According to PBE, ordered In0.8Ga0.2Sb (space group I-4m2) has a formation energy of -0.1 eV per atom.
According to SevenNet-l3i5+D3(BJ) (machine-learned potential), Ba2ZrTiO6 (space group Fm-3m) (under biaxial strain of +1.6% in the (110) plane) has an energy relative to the unstrained structure of 6.830 meV/atom and an average in-plane normal stress (+ tensile, − compressive) of 4.785 GPa.
At the PBEsol level, Mg2HfSnO6 (space group P4/mmm) shows an effective mass of electrons of 0.25 m_e.
According to r2SCAN, ZrSi3C2Ge2 (space group Pm) (remark: doubtful: it includes the strain energy of another functional's geometry) has a formation energy of 0.0 eV per atom.
According to PBE, hcp Co (space group P63/mmc) has a mean atomic volume of 11 A^3/atom. In the lab, it shows a volume of 11.07 Å³/atom (diffraction).
At the SevenNet-0 (machine-learned potential) level, Cd3S2Te (space group P3m1) shows a mean atomic volume of 29 A^3/atom.
At the optB88-vdW level, RbLaF4 (space group R-3m) (-0.8% biaxial strain in the (0001) plane) shows an energy relative to the unstrained structure of 0.896 meV/atom and an average in-plane normal stress (+ tensile, − compressive) of -0.921 GPa.
At the PBE level, Sc2Li2Sn (space group P4/mbm) shows a calculated density of 3.658 g cm⁻³, a mean nearest-neighbor separation of 2.639 Å, a lattice constant a of 6.722 Å, a c of 4.471 Å and a mean Li-site bond distance (CN = 9) of 2.864 Å.
At the PBEsol level, FeAl (space group Pm-3m) shows a net magnetic moment μ of 0.4 Bohr magnetons per atom.
At the r2SCAN+D3(BJ) level, ordered Zr0.5Ti0.5I4 (space group C2) (under biaxial strain of -1.5% in the (100) plane) shows a calculated direct gap Eg,dir of 1.347 eV.
According to HSE06@PBE, WSSe (space group R3m) has a calculated bandgap energy of 1.3 eV. In the lab, WSSe (R3m) shows an optical gap of 1.84 eV (film, 1 layer, photoluminescence band centre).
According to PBEsol, hexagonal lanthanum(III) bromide (under biaxial strain of +1.2% in the (0001) plane) has a calculated direct gap Eg,dir of 3.191 eV. Measurements on unstrained LaBr3 (P63/m) find a band gap of 5.9 eV.